DFT results

crystal  space group  system  functional  result  experiment
Y2FeO4  I4/mmm, no. 139  at 4 GPa  r²SCAN  cell length a 3.704 Å; lattice parameter c 12.07 Å; density 5.972 g/cc; average nearest-neighbor distance ⟨d_NN⟩ 2.016 Å; shortest O–neighbor distance in the first coordination shell 1.852 Å; maximum first-shell bond length around oxygen 2.220 Å  -
Fe2Co3Pt  P-3m1, no. 164  -  PBEsol  cell length a 4.006 Å; lattice parameter c 5.011 Å; density 11.53 g/cc; average nearest-neighbor distance ⟨d_NN⟩ 2.406 Å; shortest Co–neighbor distance in the first coordination shell 2.358 Å; maximum first-shell bond length around cobalt 2.710 Å  -
γ-trititanium pentaoxide  -  -  r²SCAN  cell length a 10.10 Å; length of lattice vector b 5.040 Å; lattice parameter c 7.211 Å; density 4.368 g/cc; average nearest-neighbor distance ⟨d_NN⟩ 1.946 Å; angle between the a and c axes of the conventional cell 112.2 degrees  a = 10.115, b = 5.074, c = 7.182 Å (on the paper's own axes), density 4.35 g/cm³ (γ, monoclinic, X-ray density)
Ca2TiRh3  R-3m, no. 166  (11-20) in-plane biaxial strain of +1.2%  r²SCAN  cell length a 5.737 Å; lattice parameter c 11.82 Å; density 6.529 g/cc; average nearest-neighbor distance ⟨d_NN⟩ 2.693 Å; shortest Rh–neighbor distance in the first coordination shell 2.562 Å; maximum first-shell bond length around rhodium 3.238 Å  -